First-principles data

In the lab, ReSi (P213) shows a = 4.775 Å (FeSi type). At the PBE0 level, ReSi (P213) shows a unit-cell parameter a of 4.754 Å. In experiments on PdS (P42/m), a = 6.43, c = 6.63 Å (tetragonal). At the HSEsol level, vysotskite (PdS) (P42/m) shows a unit-cell parameter a of 6.386 Å and a c-axis length of 6.558 Å. In experiments on Pt3Y (Pm-3m), a = 4.076 Å (diffraction). At the PBE+D3 level, L12 Pt3Y (Pm-3m, #221) shows a unit-cell parameter a of 4.073 Å. According to BEEF-vdW, NbSe3 (niobium triselenide) (P21/m, #11) has a unit-cell parameter a of 10.519 Å, a b of 3.520 Å, a c-axis length of 16.044 Å and a unit-cell angle β of 109.40 °. In the lab, Ge3N4 (P63/m) shows a = 8.032, c = 3.078 Å (β). According to HSE06, beta-Ge3N4 (P63/m) has a unit-cell parameter a of 8.035 Å and a c-axis length of 3.079 Å. Experimentally, ZnGeAs2 (I-42d) has a = 5.67, c = 11.15 Å. According to optB86b-vdW, chalcopyrite ZnGeAs2 (I-42d) has a unit-cell parameter a of 5.700 Å and a c-axis length of 11.265 Å. In the lab, NaBiO3 (R-3) shows a = 5.567, c = 15.989 Å (diffraction). According to r2SCAN, ilmenite sodium bismuthate(V) (R-3, #148) has a unit-cell parameter a of 5.594 Å and a c-axis length of 15.945 Å. In the lab, CGeV2 (P63/mmc) shows a = 3, c = 12.25 Å (MAX phase). According to r2SCAN+rVV10, MAX-phase CGeV2 has a unit-cell parameter a of 2.993 Å and a c-axis length of 12.006 Å. In the lab, Tl2SeO4 (Pnma) shows a = 7.927, b = 6.086, c = 10.934 Å (291 K, diffraction, on the paper's own axes). At the BEEF-vdW level, β-K2SO4-type thallium(I) selenate (remark: it relaxed far from the starting structure) shows a unit-cell parameter a of 8.315 Å, a b of 6.113 Å and a c-axis length of 11.908 Å. Experimentally, TlGaSe2 (C2/c) has a = 10.772, b = 10.771, c = 15.636 Å (monoclinic layered, literature crystal structure, on the paper's own axes). According to RPBE, monoclinic thallium gallium diselenide (remark: it relaxed far from the starting structure) has a unit-cell parameter a of 11.250 Å, a b of 11.309 Å, a c-axis length of 17.031 Å and a unit-cell angle β of 100.19 °. In experiments on FeCO3 (R-3c), a = 4.689, c = 15.373 Å (siderite, calcite type). At the PBEsol level, calcite-type ferrous carbonate shows a unit-cell parameter a of 4.658 Å and a c-axis length of 15.009 Å. Measurements on Sb2O5 (C2/c) find a = 12.65, b = 4.78, c = 5.42 Å (powder, X-ray diffraction, on the paper's own axes). According to optB88-vdW, Sb2O5 (diantimony pentoxide) (C2/c, #15) has a unit-cell parameter a of 12.840 Å, a b of 4.868 Å, a c-axis length of 5.498 Å and a unit-cell angle β of 103.69 °. Experimentally, CuGeO3 (Pmma) has a = 4.796, b = 8.466, c = 2.94 Å (orthorhombic, paramagnetic undimerized, 295 K, Pbmm setting, X-ray and neutron powder diffraction, on the paper's own axes). According to HSEsol, orthorhombic copper germanate (Pmma, #51) has a unit-cell parameter a of 8.539 Å, a b of 2.926 Å and a c-axis length of 4.814 Å. Experiment gives Co3Sn2S2 (R-3m) a = 5.369, c = 13.175 Å (rhombohedral, 298 K). According to r2SCAN+D3, Co3Sn2S2 (R-3m) has a unit-cell parameter a of 5.326 Å and a c-axis length of 12.943 Å. According to r2SCAN+D3, In4P6S18 (P21/c, #14) has a unit-cell parameter a of 6.845 Å, a b of 10.528 Å, a c-axis length of 18.235 Å and a unit-cell angle β of 107.37 °. Experimentally, Si (Fd-3m) has a = 5.43 Å (face-centred cubic). At the RPBE level, diamond cubic Si (Fd-3m) shows a unit-cell parameter a of 5.502 Å.